| compound | symmetry | method | remark | V/N [Å³ per atom] | experiment |
|---|---|---|---|---|---|
| TiRhAs | P-62m | PET-OMAD-S (machine-learned potential) | - | 15 | TiRhAs (Pnma): volume = 14.88 Å³/atom (diffraction) |
| corundum-type vanadium(III) oxide | - | SevenNet-l3i5 (machine-learned potential) | - | 11 | volume = 9.86 Å³/atom (diffraction) |
| WCo2 | Fd-3m | r2SCAN meta-GGA | - | 12 | - |
| Be2 Cd1 Hg1 Te4 | I-4, No. 82 | SevenNet-l3i5 (machine-learned potential) | - | 29 | - |
| Ir1 O4 Sr1 | C2/c, No. 15 | r2SCAN meta-GGA | - | 15 | - |
| Ge1 Hf2 O8 Si1 | I-4m2, No. 119 | r2SCAN meta-GGA | - | 11 | - |
| SrRh2O6 | P-31m | DFT (PBEsol) | doubtful | 13 | - |
| H1 N1 Sr1 | I4mm, No. 107 | DFT (PBEsol) | - | 14 | - |
| Ba2 Ga3 Si1 | P-6m2, No. 187 | r2SCAN meta-GGA | - | 28 | - |
| Al6 Cu5 Ni1 | P2/m, No. 10 | DFT (PBEsol) | - | 13 | - |
| RbBrF6 | R-3m | DFT (PBEsol) | - | 17 | - |
| lithium orthoniobate (Li3NbO4) | I4/mmm, No. 139 | PET-OMat-S (machine-learned potential) | - | 9 | Li3NbO4 (C2/m): volume = 9.48 Å³/atom (300 K, diffraction) |
| Ba2Cu2Cd2S5 | C2/m | HSE06 hybrid DFT | - | 23 | - |
| Ag1 Rh2 Zn3 | P4/mmm, No. 123 | SevenNet-0 (machine-learned potential) | - | 15 | - |
| Al3 As2 Ga1 Sb2 | P3m1, No. 156 | DFT (PBEsol) | - | 26 | - |
| Sr12Si3GeO4 | Pm | r2SCAN meta-GGA | - | 26 | - |